C<sub>2</sub>H<sub>6</sub>Br<sub>2</sub>SSe in P2<sub>1</sub>/c | GW (G₀W₀@r2SCAN) | calculated smallest direct gap 4.218 eV
C<sub>6</sub>H<sub>3</sub>I<sub>3</sub> in P2<sub>1</sub>2<sub>1</sub>2<sub>1</sub>, at p = 3 GPa | rev-vdW-DF2 | average volume per atom 15.8 A^3/atom [observed: C6H3I3 (P212121) at ambient pressure: volume 18.62 Å³/atom (161 K, diffraction)]
Cd3Mg3S2Se4 in P3m1, -3% uniaxial strain along [11-20], other dimensions held | CAM-B3LYP | calculated band gap 4.86 eV
Ti<sub>3</sub>NbCoAl<sub>5</sub> in P4mm, -3% uniaxial strain parallel to [001] | PET-OMAD-S (machine-learned potential) | average volume per atom 14.8 A^3/atom